Computed values

With SevenNet-0 (machine-learned potential), we obtain for Cr2NaK3O8 (P-3m1, #164) (uniaxial strain ∥ [0001]: +3%) a strain energy per atom of 2.000 meV atom⁻¹ and a stress along the uniaxial loading direction (positive for tension) of 1.237 GPa. Calculations on SnGaAu4 (R3, #146) with PBEsol yield a volume per atom of 18.5 A^3/atom. With vdW-DF-cx, we obtain for Ta2ReMoSe8 (P3m1) (remark: doubtful: it includes the strain energy of another functional's geometry) a formation enthalpy of -0.58 eV per atom. Calculations on LiCdF3 (Pm-3m) with PBE yield a B_0 of 57 GPa. Calculations on Ag2Cd (I4/mmm) (+0.75% biaxial strain in the (001) plane) with PET-OMAD-S (machine-learned potential) (remark: without LO-TO splitting) yield a highest optical phonon frequency at Γ of 138 cm⁻¹. Calculations on Pb4Zn2SeTe5 (Pm) (-1.6% biaxial strain in the (010) plane) with PBE yield a strain energy per atom of 2.425 meV atom⁻¹ and a mean in-plane stress (negative in compression) of -0.667 GPa. With PET-MAD-S 1.6 (machine-learned potential), we obtain for SnSi4C5 (R3m, #160) (remark: without LO-TO splitting) a highest optical phonon frequency at Γ of 932 cm⁻¹. With HSE06@PBE, we obtain for a sheet of GeSb2S4 (remark: doubtful: differences from other cells or methods may come from unequal k-meshes, smearings or other settings) a computed E_g of 0.51 eV. Calculations on SnSi2 (P-3m1) with PBEsol yield a B_0 of 68 GPa. With HSE06@PBE, we obtain for ZnCd2Cl6 (C2/m, #12) (+1.6% biaxial strain parallel to (010), zero out-of-plane strain) a computed E_g of 4.87 eV. With optB88-vdW, we obtain for Ga3Y (Pm-3m, #221) (at the lattice parameters of YAl3) (remark: doubtful) an average Fermi velocity of 6.869 10⁵ m/s. Calculations on SrLi4CS (P-6m2, #187) with PBE (remark: doubtful: the gap is so narrow that the bands may be inverted) yield a directional harmonic mean hole mass ⟨1/m_h*⟩⁻¹ of 0.725 m_0. Calculations on GeYSbS4 (I-4m2, #119) (pressure: 3 GPa) with LAK yield a computed E_g of 0.00 eV. With PBEsol, we obtain for Sn5C4Ge (R3m, #160) a near-Fermi-level density of states (DOS, window half-width ≈ 0.2 eV) of 0.314 states/eV per atom. With r2SCAN, we obtain for AlSrGe (P-6m2, #187) (remark: doubtful: the smearing may have much effect on the result) a softest optical mode frequency at q = 0 (negative if unstable) of 57.41 cm⁻¹. With optB88-vdW, we obtain for TiZrHf2O8 (Pmm2, #25) (remark: doubtful: the differences between the cells may be largely numerical noise or rounding) a conduction-band effective mass of 1.27 m_0. Calculations on CuAu-ordered Ga2AsSb (P-4m2, #115) with PBE yield a volume per atom of 26.9 A^3/atom. With vdW-DF-cx, we obtain for SnSiO4 (P21/c, #14) a computed lowest direct bandgap of 1.559 eV. With PET-OMAD-S (machine-learned potential), we obtain for CsCl-type ZnAg (uniaxial strain ∥ [111]: -0.5%) a strain energy per atom of 0.192 meV atom⁻¹ and a stress along the uniaxial loading direction (positive for tension) of -0.817 GPa. Calculations on As3Sb (Pm, #6) (pressure: 2 GPa) with LDA (VWN) yield a computed E_g of 0.00 eV. With PET-MAD-S 1.6 (machine-learned potential), we obtain for Al2GaSrSi (P-3m1, #164) a softest optical mode frequency at q = 0 (negative if unstable) of 35.78 cm⁻¹. Calculations on Ir2Ni2SiGe3 (Pm) (at 16 GPa) with WC (remark: doubtful: the k-mesh, or the interpolation on it, may be too coarse) yield a near-Fermi-level density of states (DOS, window half-width ≈ 0.2 eV) of 0.350 states/eV per atom. Calculations on GaInAl2O6 (P-3m1, #164) with MACE-MPA-0 (machine-learned potential) yield a volume per atom of 10.5 A^3/atom. Calculations on La3Ni2B2N3 (I4/mmm) with LDA yield a volume per atom of 13.5 A^3/atom. Experimentally, it has a volume of 14.38 Å³/atom (diffraction).